Simulation summary

Crystal; Symmetry; System; Theory; Poisson's ratio (Hill average); Longitudinal speed of sound in a polycrystal [km/s]; Transverse speed of sound in a polycrystal [km/s]; Elastic Debye temperature [K]; expt.
lithium iodide; Fm-3m; -; GGA-PBEsol; 0.229; 3.170; 1.879; 210.0; Poisson's ratio 0.264 (single crystal, 300 K), longitudinal speed of sound 2.85 km/s (298 K), transverse speed of sound 1.609 km/s (NaCl structure, polycrystal, derived from elastic constants and density, VRH average), Debye temperature 200.5 K (calorimetric, low-temperature heat capacity)
ZnSe; F-43m; on the lattice of ZnS; GGA-PBEsol; 0.407; 5.019; 1.991; 250.6; "unstrained ZnSe (cubic, F-43m): Debye temperature 273 K (300 K); unstrained ZnSe (sphalerite, F-43m): Poisson's ratio 0.28 (CVD material)"
beta-strontium bromide; -; -; GGA-PBE; 0.341; 3.211; 1.576; 161.9; -
cubic rubidium cadmium fluoride; -; -; SevenNet-0 (machine-learned potential); 0.320; 4.253; 2.189; 276.9; Poisson's ratio 0.316 (perovskite (cubic), 298 K, Hill average from single-crystal constants, ultrasonic pulse), longitudinal speed of sound 4.387 km/s (cubic perovskite, 298 K, Hill average of single-crystal elastic constants, ultrasonic pulse), transverse speed of sound 2.274 km/s (perovskite (cubic), 298 K, Hill average from single-crystal constants, ultrasonic pulse), Debye temperature 294.5 K (perovskite (cubic), 298 K, from elastic constants, from room-temperature elastic constants, Hill average)